1. wurtzite boron arsenide [P6₃mc, no. 186]: GGA-PBE (remark: without LO-TO splitting) highest-frequency Γ mode without LO–TO splitting 685 1/cm [measured: BAs (zinc blende, F-43m): highest zone-centre phonon = 697.7 cm⁻¹ (single crystal, Raman spectroscopy)]
2. NiAuIn2 [P2/m], +0.75% biaxial strain in the (100) plane: GGA-PBEsol D(E) averaged from about 0.4 eV below to about 0.4 eV above E_F 0.383 states/eV per atom, average in-plane normal stress (+ tensile, − compressive) 0.908 GPa
3. YSc2InN4 [R3m]: GGA-PBE theoretical density 5.717 g/cm3, average nearest-neighbor distance 2.312 Å, length of lattice vector a 3.316 Å, cell length c 32.00 Å, average In-site bond length (6 nearest neighbors) 2.355 Å
4. Pb₃Ti₂SnO₉ [Pm, no. 6], under biaxial strain of -2% in the (001) plane: GGA-PBEsol length of lattice vector a 5.601 Å, lattice constant b 3.880 Å, cell length c 9.044 Å, theoretical density 8.614 g/cm3, average nearest-neighbor distance 2.025 Å, shortest Ti nearest-neighbour distance 1.788 Å
5. ordered InSe₀.₅S₀.₅ [P6̄m2, no. 187], under biaxial strain of -0.8% in the (0001) plane: PBE+D3(BJ) conduction-band effective mass 0.11 m₀
6. HfSnS₄ [Pc, no. 7]: GGA-PBE theoretical density 5.526 g/cm3, average nearest-neighbor distance 2.566 Å, length of lattice vector a 6.179 Å, lattice constant b 6.525 Å, cell length c 6.411 Å, conventional-cell β 98.44 degrees
7. ZrMoRu2N2 [P4mm], at 6 GPa: DFT-LDA calculated energy gap 0.00 eV
8. ordered Hf₀.₅Ti₀.₅SnO₄ [P3m1, no. 156], uniaxially strained by +1.5% along [0001], zero transverse strain: GGA-PBE (remark: doubtful) orientationally averaged effective hole mass (harmonic average) 3.760 m₀